CsCd4P3 in No. 166, (11-20) facet, thickness t = 4.3 Å; DFT (r2SCAN); valence band maximum below the vacuum level 3.37 eV
W3S3TeSe2 in No. 8, 2D slab, thickness of 2 layers; r2SCAN+D3(BJ) (remark: doubtful); valence band maximum below the vacuum level 5.91 eV
ordered In0.5Ga0.5As in No. 8, (010) facet, thickness t = 8.4 Å; DFT (PBE); valence band maximum below the vacuum level 4.94 eV
corundum (Al2O3), (0001) facet, thickness t = 8.7 Å; DFT (r2SCAN); valence band maximum below the vacuum level 7.01 eV
monoclinic InGaO3 in C2/m, (001) surface, 17.7 Å film; r2SCANh; valence band maximum below the vacuum level 7.32 eV
zinc-blende GaP in F-43m, (110) surface, 3.8 Å film; DFT (r2SCAN); valence band maximum below the vacuum level 5.79 eV; vs measured: ionisation energy = 6.01 eV ((110) face)
Ba3GaN3, (0001)-oriented slab, ≈8-Å-thick layer with the outermost Ga substituted by In, indices in the ordered crystal's lattice basis; hybrid DFT (HSE06); valence band maximum below the vacuum level 3.51 eV
AlInO3 in No. 161, (11-20) facet, thickness t = 10.3 Å; DFT-LDA; valence band maximum below the vacuum level 6.96 eV
alpha-quartz GeO2 in No. 154, (0001) facet, thickness t = 7.6 Å; HSE06@PBE; valence band maximum below the vacuum level 9.63 eV
LiSbS2 in No. 15, (001) facet, thickness t = 5.5 Å; PBE+D3(BJ); valence band maximum below the vacuum level 4.63 eV
Bi2Te2Se in No. 166, 2D slab, thickness of 2 layers; DFT-LDA; valence band maximum below the vacuum level 5.28 eV
InAl2N3 in No. 36, (110) facet, thickness t = 4.9 Å; PW91; valence band maximum below the vacuum level 4.86 eV